Computed values

* ordered Si₀.₁₂₅Ge₀.₈₇₅ in P3m1, uniaxial [0001] strain of -3%: PBE0 (remark: doubtful: the step to a band edge, which was taken from another method's bands, may not hold here) calculated E_g^dir 0.911 eV
* Ga₂InPAs₂ in Imm2: GW (G₀W₀@PBE) calculated E_g^dir 0.885 eV
* GaIn₃SbP₃ in R3m, (0001)-plane biaxial strain: -1.5%, cell clamped out of plane: HSE06 calculated E_g^dir 0.882 eV
* ordered Ge₀.₇₅Si₀.₂₅O₂ in Immm, -3.6% [100] uniaxial strain, lateral dimensions fixed: MS2 calculated E_g^dir 2.929 eV
* RbBr2Cl in P4/mmm: GW (G₀W₀@LDA) calculated E_g^dir 3.725 eV
* scheelite-type MoCaO₄ in I4₁/a: PBE calculated E_g^dir 3.338 eV; vs measured: band gap = 3.87 eV (powder, optical band gap)
* InAl₂GaO₆ in R3, +1.5% [11̄00]/[0001] shear strain: PBEsol+D3 calculated E_g^dir 3.366 eV
* H₂CdO₂, ultrathin sheet: HSE06@PBE calculated E_g^dir 3.864 eV